- rhombohedral arsenic: PBEsol+D3(BJ) (remark: doubtful: it relaxed to a cell whose proportions differ from the given one's by over 8%) theoretical electronic band gap 0.00 eV [expt.: As (Cmce): band gap 0.29 eV (quoted from a scanning tunnelling study)]
- bismuth antimonide (P63/mmc): PBE+D4 theoretical electronic band gap 0.00 eV
- GaAlN2 (P4/mmm), +1.6% (001) biaxial strain: PBE0@PBE theoretical electronic band gap 2.99 eV
- Li2TaNbO6 (C2), -0.75% (001) biaxial strain: HSE06@PBE theoretical electronic band gap 5.76 eV